First-principles data

## (010)-oriented Cs2CdTe2 surface [Ibam, No. 72]
r²SCAN results
valence band maximum below the vacuum level: 3.70 eV

## Pd5PtSi [P4/mmm], (102) surface
r²SCAN results
electron work function: 4.88 eV

## diindium pentatelluride (In2Te5) [C2/m, No. 12]
r2SCAN+rVV10 results
average volume per atom: 34.7 Å³/atom
observed: In2Te5 (C2/c): volume = 35.19 Å³/atom (diffraction)

## Mg8Zn8Si16BiAs31 [P1, No. 1]
HSEsol results
calculated E_g (with SOC): 1.48 eV
theoretical density: 4.31 g/cm³
decomposition energy (negative if stable): 30 meV atom⁻¹

## ullmannite-type BiIrS
r2SCAN+rVV10 results
bulk modulus K: 144 GPa

## La11LuGa20O48 [F222]
HSE06 results
calculated band gap E_g: 4.82 eV

## Ga2SbAs [I-42d, No. 122]
r2SCAN+rVV10 results
contribution of {001} to the surface area of the equilibrium crystal shape (ECS): 0.0 %

## L12 ScAl3 [Pm-3m], interstitial Cl
r²SCAN results
binding energy E_b of one inserted Cl atom: -3.33 eV
relaxation volume of one Cl interstitial: 32.8 Å³
total magnetic moment of the cell with one extra Cl atom relative to the pristine cell: 0.00 μB

## ZrTeS [P-3m1, No. 164], neutral vacant sulfur site (VS), S-rich
r2SCAN+rVV10 results
formation enthalpy: 3.62 eV

## Sr2Bi [I4/mmm, No. 139]
r²SCAN results
net magnetization: 0.00 Bohr magnetons per atom

## Sr3Ni2In3 [Cmcm, No. 63]
r²SCAN results
shear modulus: 19 GPa
elastic modulus: 49 GPa

## Er5GeS4 [I4/m, No. 87]
r²SCAN results
theoretical density: 8.16 g/cm³
decomposition energy (negative if stable): 1 meV atom⁻¹
total DOS at the Fermi energy: 0.32 per eV per atom

## Fe3Se4S2 [Pm, No. 6]
r²SCAN results
formation energy from the elements: -0.34 eV per atom

## Nb6Pd7 [R-3m, No. 166]
r²SCAN results
average volume per atom: 16.4 Å³/atom

## LaRu2Al2B [P4/mmm, No. 123]
r²SCAN results
bulk modulus K: 139 GPa

## (10-12)-oriented GaZr3N2 surface [P6_3/mmc, No. 194]
r²SCAN results
electron work function: 3.74 eV

## La3AlTe6 [Cmc2_1, No. 36]
r2SCAN+rVV10 results
average volume per atom: 35.8 Å³/atom

## (0001)-oriented Ti3NbAl2 surface [P-3m1, No. 164]
r²SCAN results
electron work function: 3.45 eV

## Mg2Ti3O8 [P6_3mc, No. 186]
r²SCAN results
bulk modulus K: 153 GPa

## AgZn2AlS4 [I-42m, No. 121]
r²SCAN results
net magnetization: 0.00 Bohr magnetons per atom

## α-tin monosulfide, start: HSE06
G₀W₀@HSE06 (with r2SCAN's spin-orbit coupling added) results
minimum direct G0W0 band gap with spin-orbit coupling (HSE06 starting point): 1.73 eV
minimum direct gap minus fundamental gap (G0W0 on HSE06, with spin-orbit coupling): 0.32 eV

## Ti7Nb8PdC16 [P-1, No. 2]
r²SCAN results
average volume per atom: 10.8 Å³/atom

## NbNiTe5 [Cmcm], (041) surface, no spin
r2SCAN+rVV10 results
surface formation energy: 0.32 J/m^2

## Mg2PtCu3 [R-3m], (01-12) surface
r²SCAN results
surface formation energy: 1.50 J/m^2

## Mg5Pd3 [I4/mcm], (211) surface
r2SCAN+rVV10 results
electron work function: 3.62 eV

## Rh17S15 [Pm-3m]
r²SCAN results
calculated band gap E_g: 0.00 eV
observed: band gap = 0 eV (a metal, no gap)

## Fe3Al2 [R-3m], (01-12) surface
r²SCAN results
electron work function: 4.41 eV

## Na3AgS2 [Ibam, No. 72], neutral vacant sulfur site (VS)
r²SCAN results
change in total cell magnetization due to one vacancy: 0.00 μB

## (101)-oriented AgZn2BO4 surface [I-4, No. 82]
r²SCAN results
remark: may be polar
surface formation energy: 0.84 J/m^2

## molybdenum diiodide (MoI2) [Cmce, No. 64]
r2SCAN+rVV10 results
net magnetization: 0.00 Bohr magnetons per atom

## Cd2ZnSe3 [Imm2, No. 44]
G0W0 with spin-orbit coupling results
calculated band gap E_g: 1.82 eV
observed: Cd2ZnSe3 (alloy, P63mc): band gap = 1.99 eV (295 K, photoluminescence)

## pyrite-type CdSe2 [Pa-3]
r²SCAN results
net magnetization: 0.00 Bohr magnetons per atom